DFT results

DFT-LDA gives CuTlF3 (I4/mcm, #140) a DOS near E_F (about ±0.2 eV) of 0.250 states/eV per atom.
r2SCAN meta-GGA predicts that the Ru(Mg) defect (4-fold site) in Mg3BN3 (P63/mmc, #194) (substitution level 1/18) has a total magnetic moment per cell of 4 Bohr magnetons.
DFT (PBEsol) predicts that the Gd(La) defect in In8AuLa2 (P4/mmm, #123) (substitution level 1/8) has a DOS near E_F (about ±0.4 eV) of 0.469 states/eV per atom, a spin polarization P close to the Fermi level of -7.77 %, a total magnetic moment per cell of 6.891 Bohr magnetons and a maximum site-projected spin moment of 7.011 Bohr magnetons.
DFT-LDA predicts that the v(In) (q = 0) defect in AlIn2Sc3N6 (P2/m, #10) (24 atoms per supercell) (remark: doubtful) has a total magnetic moment per cell of 0.008 Bohr magnetons and a maximum site-projected spin moment of 0.003 Bohr magnetons.
DFT (PBEsol) gives Rh8Ta (I4/mmm, #139) a DOS near E_F (about ±0.2 eV) of 1.132 states/eV per atom.
r2SCAN meta-GGA gives As substituting for S (site 2 of 2) in MgCu2SiS3Se (Cm) (1 in 12) a substitution energy E_sub of 2.11 eV.
MACE-MPA-0 (machine-learned potential) predicts that the Cd(In) defect in NbInO4 (C2/m, #12) (substitution level 1/6) has a substitution energy E_sub of 1.65 eV.
DFT-LDA gives RhCo2Fe5 (I4/mmm, #139) an E_f of 0.07 eV/atom.
DFT (PBEsol) predicts that a neutral U vacancy in Cs2UO2Cl4 (C2/m) (36-atom cell, from the pure elements) has an E_f of 13.99 eV.
HSE06 hybrid DFT predicts that Li3PSSe3 (Cm, #8) has a unit-cell parameter a of 8.217 Å, a lattice parameter b of 8.236 Å, a c-axis lattice parameter of 6.578 Å, a mass per unit volume of 3.021 g cm⁻³, an average nearest-neighbor distance of 2.258 Å and an avg. distance from P to its 4 NNs of 2.165 Å.
In experiments on Zr2N2S (P-3m1), the volume is 14.43 Å³/atom (diffraction). DFT (PBEsol) gives Zr2N2S (P-3m1, #164) an atomic volume of 14.2 Å³ per atom.
r2SCAN meta-GGA predicts that In3Pd7 (C2/m, #12) has an atomic volume of 16.3 Å³ per atom.
r²SCAN+D3(BJ)-ATM+SOC gives the v(Au) (q = 0) defect in AuCaF4 (I4/mcm, #140) (24 atoms per supercell) (remark: doubtful: the average over energy may be far from the value at the Fermi level itself, and can even change the other way) a DOS near E_F (about ±0.4 eV) of 0.317 states/eV per atom.
r2SCAN meta-GGA predicts that the (001) surface of Co5Se8 (F-43m) (9.7 Å film) has a work function φ of 5.17 eV.
HSE06 hybrid DFT gives pyrite-type PdAs2 a DOS near E_F (about ±0.4 eV) of 0.147 states/eV per atom.
r²SCAN+rVV10 predicts that the (110) surface of Co2ZnAl3 (P4/mmm) (4.0 Å film) has a computed electronic band gap of 0.00 eV.
HISS predicts that the (001) surface plane of CuLaO3 (P21/c, #14) (12.5 Å thick film) has an EA of 3.13 eV.
DFT (PBEsol) predicts that the (110) surface plane of Zn3FeSc4 (P4/mmm, #123) (4.5 Å thick film) has a DOS near E_F (about ±0.2 eV) of 1.099 states/eV per atom.
DFT-LDA predicts that Pb4Pd (Ccce, #68) has a DOS near E_F (about ±0.4 eV) of 0.465 states/eV per atom.
r2SCAN meta-GGA predicts that Ge substituting for Sb (site 4 of 4) in In5GaAs2Sb4 (Pm) (1 in 8) has a substitution energy E_sub of 0.57 eV.
DFT-LDA gives the In(Cu) defect in AlCuAg2Se4 (I-4, #82) (substitution level 1/4) (remark: doubtful: it includes the strain energy of another functional's geometry) a substitution energy E_sub of -1.39 eV.
mBEEF predicts that BaZnInGa2 (Imm2) has a DOS near E_F (about ±0.2 eV) of 0.368 states/eV per atom.
DFT (PBEsol) predicts that the (101) surface plane of Sn4NiIr (P4/mmm, #123) (10.9 Å thick film) has a surface energy per unit area of 0.78 J/m^2.
DFT (PBEsol) gives the O(i) (q = 0) defect in Bi2IrLiO6 (R3, #146) (30 atoms per supercell) a DOS near E_F (about ±0.4 eV) of 0.392 states/eV per atom.